DFT results

Task: estimate the HSE06 hybrid DFT result for Ti7Sn3O20 in Cmmm.
Answer: calculated electronic band gap 3.30 eV

Task: estimate the rev-vdW-DF2 result for HgAsI in P2<sub>1</sub>/m, no. 11.
Answer: ρ 6.93 g/cc and energy above the lowest-energy combination of other phases 72 meV atom⁻¹

Q: What does HSE06 hybrid DFT give for Li2O in Fm-3m?
A: The calculated smallest direct gap is 7.10 eV.

Q: What does r2SCAN+rVV10 give for the (-112) surface of La5Te7 in P-1?
A: The surface energy γ is 0.47 J/m2.

Task: estimate the r2SCAN meta-GGA result for the (100) surface of pyrochlore Bi2Sn2O7 in Fd-3m.
Answer: surface energy γ 1.17 J/m2

Task: estimate the r2SCAN meta-GGA result for AgCuGa<sub>2</sub>O<sub>4</sub> in P-6m2, no. 187.
Answer: enthalpy of formation -1.47 eV/atom

Task: estimate the r2SCAN meta-GGA result for ScZr3N4 in Pm-3m.
Answer: mean atomic volume 11.9 Å^3/atom

Q: What does HSE06 hybrid DFT give for GeO in P2<sub>1</sub>2<sub>1</sub>2<sub>1</sub>, no. 19?
A: The calculated electronic band gap is 1.68 eV.

Q: What does r2SCAN meta-GGA give for ScPtCu2 in P4/mmm?
A: The magnetization M is 0.00 μB/atom.

Task: estimate the r2SCAN meta-GGA result for Ti<sub>3</sub>Ga<sub>2</sub>C<sub>2</sub> in P-3m1, no. 164.
Answer: enthalpy of formation -0.77 eV/atom

Q: What does r2SCAN meta-GGA give for a (111) slab of Mo<sub>2</sub>Pd<sub>3</sub> in C2/m, no. 12 (slab: large)?
A: The energy of oxygen adsorption with the regularized-restored SCAN (r²SCAN) functional is -1.257 eV, the r²SCAN adsorption energy of OOH is 2.55 eV and the atomic oxygen adsorption energy minus OOH adsorption energy from the r²SCAN meta-GGA is -3.80 eV.

Task: estimate the r2SCAN+rVV10, against HSE06's band edges result for interstitial iron (Fe<sub>i</sub>) in Ge<sub>2</sub>As<sub>2</sub>Se<sub>5</sub> in P-3m1, no. 164.
Answer: E<sub>C</sub> − E<sub>D</sub> 0.33 eV, acceptor energy level E<sub>A</sub> measured from the top of the valence band 0.41 eV and energy separation between the deepest defect level and the nearest band edge 0.33 eV

Task: estimate the r2SCAN meta-GGA result for Ag<sub>8</sub>Cu<sub>8</sub>Hg<sub>8</sub>FeGe<sub>7</sub>S<sub>32</sub> in I-4, no. 82.
Answer: bulk modulus B<sub>0</sub> 68 GPa

Q: What does r2SCAN meta-GGA give for Sc<sub>7</sub>Ga<sub>2</sub>Te<sub>2</sub> in Imm2, no. 44?
A: The enthalpy of formation is -0.80 eV/atom.

Q: What does r2SCAN meta-GGA give for Ga4SnC4 in P63mc?
A: The magnetization M is 0.00 μB/atom.

Q: What does r2SCAN meta-GGA give for interstitial sodium (Na<sub>i</sub>) in Al<sub>3</sub>O<sub>3</sub>N in R-3m, no. 166 (remark: may include the filling of a band, with the framework broken)?
A: The binding energy (BE) of one additional Na atom is -6.95 eV.

Task: estimate the r2SCANh result for C40 TaGe<sub>2</sub>.
Answer: ρ 11.35 g/cc and energy above the lowest-energy combination of other phases 28 meV atom⁻¹
Experiment gives it a density of 11.28 g/cm³ (CrSi2 type, pycnometric).

Q: What does HSE06 hybrid DFT give for SrPbBi<sub>2</sub>TiNb<sub>2</sub>O<sub>12</sub> in I4mm, no. 107?
A: The calculated electronic band gap is 2.38 eV.

Q: What does r2SCAN+U give for VP<sub>2</sub>O<sub>7</sub> in C2/c, no. 15?
A: The mean atomic volume is 12.1 Å^3/atom.
As measured, it has a volume of 12.21 Å³/atom (diffraction).

Q: What does RPBE give for a (100) slab of Cr<sub>3</sub>GaN in P-4m2, no. 115 (remark: on the Cr2N side of (100), next to Cr)?
A: The RPBE energy of H<sub>2</sub> fragments coadsorbed on neighboring sites is -0.34 eV.

Task: estimate the r2SCAN meta-GGA result for Pr<sub>2</sub>Pt<sub>3</sub> in Cmce, no. 64 (remark: another defect is cheaper).
Answer: energy cost of the most favourable interchange of two atoms of different species 2.66 eV

Q: What does r2SCAN meta-GGA give for MnAlSi in I4mm, no. 107?
A: The bulk modulus B<sub>0</sub> is 188 GPa.

Task: estimate the r2SCAN meta-GGA result for Pt<sub>2</sub>PdSi in Cmcm, no. 63.
Answer: ρ 14.74 g/cc, energy above the lowest-energy combination of other phases 29 meV atom⁻¹, cohesive energy 5.61 eV/atom and D(E<sub>F</sub>) 0.41 per eV per atom

Q: What does r2SCAN meta-GGA give for a (110) slab of Rh<sub>2</sub>InTe in P2<sub>1</sub>/c, no. 14?
A: The surface energy γ is 0.98 J/m2.